First-principles data

vdW-DF-cx run on HfTiN2 (P-6m2) (remark: doubtful: it includes the strain energy of another functional's geometry) finished: formation energy = -2.08 eV/atom
DFT-LDA run on ordered Si0.5Ge0.5 (P6_3/mmc, No. 194) (remark: doubtful: it includes the strain energy of another functional's geometry) finished: formation energy = 0.29 eV/atom
r²SCAN run on BeS (P63/mmc) finished: formation energy = -0.65 eV/atom; vs experiment: BeS (F-43m): formation enthalpy = -233 kJ/mol (298 K, thermochemical tables)
GGA-PBE run on W2MoO9 (P4/mmm) finished: formation energy = -2.05 eV/atom
DFT-LDA run on HfS8TiZr2 (R3m, No. 160) (remark: doubtful: it includes the strain energy of another functional's geometry) finished: formation energy = -1.53 eV/atom
GGA-PBE run on AsTa (I4_1md, No. 109) finished: formation energy = -0.49 eV/atom
PBE+U run on Lu3O7V (C222_1, No. 20) finished: formation energy = -3.58 eV/atom
BLYP run on C3Si5 (P-43m, No. 215) finished: formation energy = 0.15 eV/atom
GGA-PBE run on Fe2Ge3NdNi6 (C2/c, No. 15) finished: formation energy = -0.31 eV/atom
GGA-PBE run on CaS3Ti (P4mm, No. 99) finished: formation energy = -1.45 eV/atom
GGA-PBEsol run on InBAsSb (Pmm2) finished: formation energy = 0.30 eV/atom
GGA-PBEsol run on ScBN2 (R-3m) (remark: doubtful: it includes the strain energy of another functional's geometry) finished: formation energy = -0.41 eV/atom
GGA-PBEsol run on SbTe3Tl3 (R3m, No. 160) finished: formation energy = -0.16 eV/atom
GGA-PBE run on LaNi2Si2 (I4/mmm, No. 139) finished: formation energy = -0.75 eV/atom
GGA-PBE run on AgBrSeSr (P4/nmm, No. 129) finished: formation energy = -1.24 eV/atom
GGA-PBE run on SnPtTe4, sheet (remark: doubtful: it includes the strain energy of another functional's geometry) finished: formation energy = -0.19 eV/atom
GGA-PBE run on ordered W0.5Mo1.5N (Imm2, No. 44) finished: formation energy = -0.25 eV/atom
rev-vdW-DF2 run on BCSi (P-6m2, No. 187) (remark: doubtful: it includes the strain energy of another functional's geometry) finished: formation energy = 0.44 eV/atom
GGA-PBE run on Hf2O8TiW (C2/m, No. 12) finished: formation energy = -2.86 eV/atom
SevenNet-0 (machine-learned potential) run on Ge5PbSi4 (I-4m2, No. 119) finished: formation energy = 0.07 eV/atom
rVV10 run on GeSb2Te4 (R3m, No. 160) finished: formation energy = -0.11 eV/atom; vs experiment: GeSb2Te4 (layered tetradymite-like, R-3m): formation enthalpy = -79.14 kJ/mol (298 K, silver-saturated, extrapolated from 455-505 K, EMF of galvanic cells)
DFT-LDA run on Bi2MgZr (R-3m, No. 166) finished: formation energy = -0.20 eV/atom
GGA-PBE run on AlMnTi (Amm2, No. 38) finished: formation energy = -0.29 eV/atom
GGA-PBEsol run on HfNiSi4Ti2 (Pm, No. 6) finished: formation energy = -0.63 eV/atom
DFT-LDA run on CdHg3Se6Zn2 (P3m1, No. 156) (remark: doubtful: it includes the strain energy of another functional's geometry) finished: formation energy = -0.35 eV/atom
PBE+U run on AgFO15V6 (Amm2, No. 38) finished: formation energy = -2.08 eV/atom
GGA-PBE run on ordered CdSe0.5Te0.5 (P3m1, No. 156) finished: formation energy = -0.52 eV/atom
optB88-vdW run on Al2N5ScY2 (R3m, No. 160) (remark: doubtful: it includes the strain energy of another functional's geometry) finished: formation energy = -1.51 eV/atom
optB88-vdW run on CN5Ti6 (C2/m, No. 12) (remark: doubtful: it includes the strain energy of another functional's geometry) finished: formation energy = -2.00 eV/atom
rSCAN run on S2Se2SnTi, sheet (remark: doubtful: it includes the strain energy of another functional's geometry) finished: formation energy = -0.84 eV/atom
GGA-PBE run on Cd2PbS3 (Cmmm, No. 65) (remark: doubtful: it includes the strain energy of another functional's geometry) finished: formation energy = -0.27 eV/atom
GGA-PBE run on CrGe3Pr (P6_3/mmc, No. 194) finished: formation energy = -0.39 eV/atom